{"formula": "cubic SrTiO3", "sg": "Pm-3m, cubic", "case": "-1.2% [110] uniaxial strain", "xc": "GW (G0W0 from LDA)", "computed smallest valence-to-conduction band gap at the same k-point [eV]": 3.703, "expt.": "unstrained SrTiO3 (cubic perovskite, Pm-3m): smallest direct gap 3.77 eV (single crystal, 300 K, spectroscopic ellipsometry)"}
{"formula": "cubic CaMnO3", "case": "at 7.5 gigapascals", "xc": "DFT (PBEsol)", "net magnetization [μ_B/atom]": 0.00}
{"formula": "W3MoGeSi7", "sg": "Imm2", "xc": "PBE+rVV10L", "remark": "doubtful: it includes the strain energy of another functional's geometry", "formation energy per atom [eV per atom]": -0.35}
{"formula": "Hf4CrN5", "sg": "I4/m, tetragonal", "case": "-2% equibiaxial strain in (001)", "xc": "DFT (PBEsol)", "density of states within about 0.2 eV of the Fermi energy [states/eV per atom]": 0.336, "spin polarization around the Fermi energy [%]": 2.87, "largest atomic spin magnetic moment [Bohr magnetons]": 1.875, "half-trace of the in-plane stress tensor (compression negative) [GPa]": -15.83}
{"formula": "Fe3Co2Pd5", "sg": "C2/m, monoclinic", "case": "-0.8% equibiaxial strain in (100)", "xc": "EAM (force field)", "volume per atom [Å³/atom]": 13.2}
{"formula": "hcp Ag", "case": "relaxed from hcp", "xc": "DFT-LDA", "density of states within about 0.2 eV of the Fermi energy [states/eV per atom]": 0.284, "Fermi-surface average of vF [10⁵ m/s]": 13.42}
{"formula": "K2CdHgCl6", "sg": "P4/mmm, tetragonal", "case": "at 3 gigapascals", "xc": "SevenNet-l3i5 (machine-learned potential)", "volume per atom [Å³/atom]": 27.3}
{"formula": "Ga4P3F3", "sg": "C2, monoclinic", "xc": "DFT (PBE)", "hole effective mass mh* harmonically averaged over directions [m₀]": 0.348}